Calculated properties

IrCuAl2 (P4/mmm, #123) | DFT-PBEsol | average volume per atom: 13 Å^3/atom
SnGePb6 (P-42m, #111) | PET-MAD-S 1.6 (machine-learned potential) | average volume per atom: 38 Å^3/atom
DyNbS4 (I-4m2, #119), under 3 GPa pressure | DFT-PBEsol | average volume per atom: 22 Å^3/atom
ScVSi2 (Pmc21), +1.5% uniaxial strain along [001] | PET-MAD-S 1.6 (machine-learned potential) | average volume per atom: 15 Å^3/atom
Ni6TlAlN2 (P4/mmm, #123), +0.75% biaxial strain parallel to (001) | DFT-PBEsol | average volume per atom: 11 Å^3/atom
W2Mo5N7 (P-6m2), +2% biaxial strain in the (0001) plane | DFT-r2SCAN | average volume per atom: 10 Å^3/atom
Li2NaAs (Fm-3m, #225) | r²SCAN+D3(BJ) | average volume per atom: 16 Å^3/atom
RuCo (Pm, #6), -0.75% biaxial strain parallel to (001) | DFT-PBEsol | average volume per atom: 12 Å^3/atom
InGa4AlP6 (R3, #146), +2% biaxial strain parallel to (0001) | DFT-PBEsol | average volume per atom: 22 Å^3/atom
MnFeNiO4 (Imma), at 5 GPa | CHGNet 0.3.0 (machine-learned potential) | average volume per atom: 10 Å^3/atom
Ga2InBAs4 (Pm, #6) | SevenNet-l3i5 (machine-learned potential) | average volume per atom: 22 Å^3/atom
In3GaN4 (P-43m, #215), +3.6% biaxial strain parallel to (110) | GFN1-xTB (tight binding) | average volume per atom: 17 Å^3/atom
chalcopyrite CdSnAs2 | revTPSS | average volume per atom: 28 Å^3/atom
2H-WTe2 | DFT (LDA) | average volume per atom: 24 Å^3/atom
beta-tin Ge (I4_1/amd, #141) | revPBE+D3(BJ) | average volume per atom: 18 Å^3/atom [experiment: Ge (Fd-3m): volume = 22.64 Å³/atom (298 K, diffraction)]
HfSi3C2Ge2 (Amm2, #38), under 10 GPa pressure | DFT-PBEsol | average volume per atom: 15 Å^3/atom